Calculated properties

Within PBEsol, Cl₂CuN₂Rh₂ (space group R3m) (+2.25% biaxial strain in the (11-20) plane, other dimensions held) is found to have a density of states within about 0.4 eV of the Fermi energy of 0.452 states/eV per atom, a strain-induced change in total energy of 11.32 meV/atom and an average of the two in-plane principal stresses (tension taken as positive) of 5.548 GPa.
CaNi₄O₈ (space group R3̄m) (-3.6% biaxial strain in the (0001) plane, other dimensions held) was studied in PBE (remark: doubtful), where its density of states within about 0.4 eV of the Fermi energy equals 0.535 states/eV per atom and its spin polarization near the Fermi level equals 50.97 %.
Within LDA, CdI2-type Br₂Fe is found to have a density of states within about 0.4 eV of the Fermi energy of 1.023 states/eV per atom and a maximum local spin moment of 3.430 μB. In the lab, it shows an ordered moment of 3.9 μB (for Fe).
VSn4S9Se (space group P3m1) (-1.2% biaxial strain in the (0001) plane) was studied in PBE+D3(BJ), where its density of states within about 0.4 eV of the Fermi energy equals 0.172 states/eV per atom, its spin polarization near the Fermi level equals 76.85 %, its maximum local spin moment equals 1.189 μB, its strain-induced change in total energy equals 2.879 meV/atom and its average of the two in-plane principal stresses (tension taken as positive) equals -1.831 GPa.
ordered Ta₀.₂₅Nb₀.₇₅O₂ (space group Cmmm) (-1% uniaxial strain along [001]) was studied in PBE, where its density of states within about 0.4 eV of the Fermi energy equals 0.431 states/eV per atom.
ordered Hf₀.₅Zr₀.₅TaSe₄ (space group P2/m) (+1.5% biaxial strain in the (001) plane) was studied in r2SCAN+D3(BJ), where its density of states within about 0.4 eV of the Fermi energy equals 0.415 states/eV per atom, its strain-induced change in total energy equals 5.064 meV/atom and its average of the two in-plane principal stresses (tension taken as positive) equals 2.251 GPa.
Within PBE, O₈TiV₂W (space group Pm) (on the lattice of Nb2WTiO8) is found to have a density of states within about 0.4 eV of the Fermi energy of 0.351 states/eV per atom and a spin polarization near the Fermi level of 70.75 %.
Within LDA, Al₁₀CoMo (space group R3̄) is found to have a density of states within about 0.4 eV of the Fermi energy of 0.457 states/eV per atom.